DFT results

MgO (Fm-3m), -0.8% uniaxial strain along [001]; rigid-ion Morse (force field); volume per atom 9.5 Å³ per atom; vs expt.: unstrained MgO (Fm-3m): volume = 9.35 Å³/atom (300 K, diffraction)
TiNbMo2 (#10); PBE; volume per atom 16.4 Å³ per atom
CaAl2Si2-type BaCd2As2 (#164); PBEsol; volume per atom 26.7 Å³ per atom
antiperovskite K3IO; PET-OMat-S (machine-learned potential); volume per atom 31.1 Å³ per atom; vs expt.: volume = 29.49 Å³/atom (diffraction)
Ga2AlNAs2 (#119); PBEsol; volume per atom 18.4 Å³ per atom
B2 RuAl; PBE; volume per atom 13.5 Å³ per atom; vs expt.: volume = 13.39 Å³/atom (diffraction)
AuAg2Pd (#187); PET-OMat-S (machine-learned potential); volume per atom 17.2 Å³ per atom
CaAu5 (#216); PBEsol; volume per atom 19.2 Å³ per atom
rock-salt ZrC; r2SCAN; volume per atom 13.1 Å³ per atom; vs expt.: volume = 12.98 Å³/atom (298 K, diffraction)
wurtzite AlN (#186), under uniaxial strain of -3% in the [1-100] direction; PET-MAD-S 1.6 (machine-learned potential); volume per atom 10.2 Å³ per atom; vs expt.: unstrained AlN (P63mc): volume = 10.43 Å³/atom (diffraction)
CdZn3Se4 (Cm); PET-OMAD-S (machine-learned potential); volume per atom 23.8 Å³ per atom
ordered Sn0.25Si0.75 (#42); GFN1-xTB (tight binding); volume per atom 25.4 Å³ per atom
Al4PN3 (R3m); PBE+D3; volume per atom 12.4 Å³ per atom
L11 PtCu (R-3m), at 5 GPa; EAM (force field); volume per atom 12.5 Å³ per atom
InAl2SbAs2 (#119); PBE; volume per atom 27.6 Å³ per atom
Cu2O (Pn-3m); r2SCAN; volume per atom 12.9 Å³ per atom; vs expt.: volume = 12.97 Å³/atom (diffraction)
Al3BAs4 (#215); PET-OMAD-S (machine-learned potential); volume per atom 20.4 Å³ per atom
ordered Sc0.25Ga0.5Al0.25N (#65); LDA; volume per atom 9.3 Å³ per atom
zinc-blende ZnS, ε_biax = +3% in the (001) plane; r2SCAN; volume per atom 20.0 Å³ per atom; vs expt.: unstrained ZnS (F-43m): volume = 19.09 Å³/atom (diffraction)
Hf2TiN3 (#164); PET-MAD-S 1.6 (machine-learned potential); volume per atom 11.0 Å³ per atom
ScB3N4 (#215); PBE; volume per atom 7.9 Å³ per atom
LiIn (#221); PET-OMat-S (machine-learned potential); volume per atom 19.8 Å³ per atom; vs expt.: LiIn (Fd-3m): volume = 19.53 Å³/atom (diffraction)
ordered Mg0.5Zn0.5O (#156), ε_biax = -2% in the (0001) plane; rigid-ion Morse (force field); volume per atom 11.7 Å³ per atom
SnGeSi4 (#119), ε_biax = +1.5% in the (001) plane; PET-OMAD-S (machine-learned potential); volume per atom 22.8 Å³ per atom
Tl (#194); PET-OMat-S (machine-learned potential); volume per atom 31.5 Å³ per atom; vs expt.: volume = 28.57 Å³/atom (297 K, diffraction)
AlBN2 (#160), ε_biax = -1.6% in the (0001) plane; SevenNet-0 (machine-learned potential); volume per atom 8.0 Å³ per atom
antifluorite Na2Se (#225), pressurized to 3 GPa; PET-OMat-S (machine-learned potential); volume per atom 24.2 Å³ per atom; vs expt.: Na2Se (Fm-3m) at ambient pressure: volume = 26.31 Å³/atom (diffraction)
LaRh3B2 (P6/mmm); PET-MAD-S 1.6 (machine-learned potential); volume per atom 13.6 Å³ per atom; vs expt.: volume = 13.63 Å³/atom (diffraction)
AgCuPt (#216); PBEsol; volume per atom 16.2 Å³ per atom
galena (PbS) (Fm-3m), at 1.5 GPa; LAK; volume per atom 27.3 Å³ per atom; vs expt.: PbS (Fm-3m) at ambient pressure: volume = 25.98 Å³/atom (200 K, diffraction)
B2NP (#8), under uniaxial strain of -0.75% in the [010] direction; LDA; volume per atom 9.5 Å³ per atom
Zr4C3N (Pm-3m); PET-OMAD-S (machine-learned potential); volume per atom 12.5 Å³ per atom